Simulation summary

1. Ba4C7 (P212121): HSE06 calculated least direct gap 1.83 eV
2. NbCuO₃ (R3c): r2SCANh calculated least direct gap 1.67 eV, density 6.15 g/cm³ [lab value: NbCuO3 (C2/m): smallest direct gap 2.09 eV (powder, diffuse reflectance)]